Sc3AgN [I4/mcm, tetragonal] / DFT-r2SCAN / formation energy -1.02 eV per atom
La3Ir3O11 [Pn-3] / DFT-r2SCAN / volume 12.6 Å³ per atom; vs lab value: volume 12.60 Å³/atom (diffraction)